{"compound": "Lu3SnC", "space_group": "Pm-3m", "method": "OFR2", "density of states within about 0.2 eV of the Fermi level [states/eV per atom]": 0.393}
{"compound": "SnBi2Se2Te2", "space_group": "I-4m2, #119", "method": "HSE", "calculated band gap [eV]": 0.00}
{"compound": "PtFe15", "space_group": "Pm-3m", "system": "+1% uniaxial strain along [001]", "method": "MEAM (force field)", "volume [Å³/atom]": 12.0}
{"compound": "Cu4Zn2SiGeSe6Te2", "space_group": "Pm", "method": "HSE", "calculated band gap [eV]": 0.89}
{"compound": "Zn7S3Se4", "space_group": "Imm2, #44", "system": "under biaxial strain of +1% in the (001) plane, other dimensions fixed", "method": "GGA-PBEsol", "mean electron effective mass [m_e]": 0.12}
{"compound": "C2N2Se", "space_group": "Pbca, #61", "method": "r²SCAN0", "calculated smallest direct gap [eV]": 5.665}
{"compound": "Pt2NiSi2", "space_group": "P3m1, #156", "method": "r²SCAN", "density of states within about 0.2 eV of the Fermi level [states/eV per atom]": 0.611}
{"compound": "SiGe10C3", "space_group": "Imm2, #44", "method": "r²SCAN", "density [g/cm³]": 5.230, "mean distance to the nearest neighbour [Å]": 2.223, "lattice constant a [Å]": 3.616, "lattice constant b [Å]": 3.742, "lattice constant c [Å]": 37.09, "mean distance from the Si site to its 4 nearest neighbours [Å]": 2.336}
{"compound": "Cd5ZnS5Te", "space_group": "P3m1, #156", "method": "Stillinger-Weber (force field)", "elastic constant C44 [GPa]": 31.64, "Poisson's ratio (Hill average)": 0.273, "longitudinal speed of sound in a polycrystal [km/s]": 4.782, "transverse speed of sound in a polycrystal [km/s]": 2.671, "elastic Debye temperature [K]": 302.0}
{"compound": "Ca2MgAuN", "space_group": "P4/mmm, #123", "method": "SOGGA", "calculated band gap [eV]": 0.00}
{"compound": "HfNbCrN3", "space_group": "C2/c", "method": "GGA-PBEsol", "formation energy [eV/atom]": -1.17}
{"compound": "LaHgGa", "space_group": "P63/mmc, #194", "method": "r²SCAN", "density [g/cm³]": 8.872, "mean distance to the nearest neighbour [Å]": 2.922, "lattice constant a [Å]": 4.670, "lattice constant c [Å]": 8.110, "mean distance from the Hg site to its 3 nearest neighbours [Å]": 2.696}
{"compound": "AlB2-type NbB2", "space_group": "P6/mmm, #191", "method": "WC", "volume [Å³/atom]": 9.1}
{"compound": "Sc2RuNi", "space_group": "Fm-3m, #225", "method": "PET-OMat-S (machine-learned potential)", "formation energy [eV/atom]": -0.55}
{"compound": "MgCdCu2O4", "space_group": "Cmmm", "method": "r²SCAN", "formation energy [eV/atom]": -1.32}
{"compound": "CClN", "space_group": "I4mm, #107", "measured": "CClN (Pmmn): volume 21.63 Å³/atom (diffraction)", "method": "r²SCAN+D3(BJ)", "volume [Å³/atom]": 23.4}